wurtzite cadmium telluride / PBE+D3 / V/N: 35.0 Å3/atom; vs experiment: CdTe (F-43m): volume = 34.01 Å³/atom (diffraction)
LaPbBaPO6 (space group F-43m, cubic) / DFT (PBEsol) / V/N: 13.5 Å3/atom
ordered Cd0.5Hg0.5Se (space group P-4m2, tetragonal), +1% biaxial strain in the (001) plane / DFT (r2SCAN) / V/N: 29.4 Å3/atom
GeV2Te4 (space group I-4m2, tetragonal) / PET-OMat-S (machine-learned potential) / V/N: 26.3 Å3/atom
ordered ZnS0.5Se0.5 (space group P3m1, trigonal), at 2 GPa / PBE+D3 / V/N: 20.4 Å3/atom
vanadium dioxide (VO2) (space group P3121, trigonal) / PET-OMat-S (machine-learned potential) / V/N: 19.4 Å3/atom; vs experiment: VO2 (P21/c): volume = 9.79 Å³/atom (diffraction)
W4S3Se5 (space group P3m1), -2% biaxial strain in the (0001) plane / r²SCAN+D3(BJ) / V/N: 18.9 Å3/atom
In3GaP4 (space group P3m1), +1% uniaxial strain along [1-100] / DFT (PBEsol) / V/N: 24.1 Å3/atom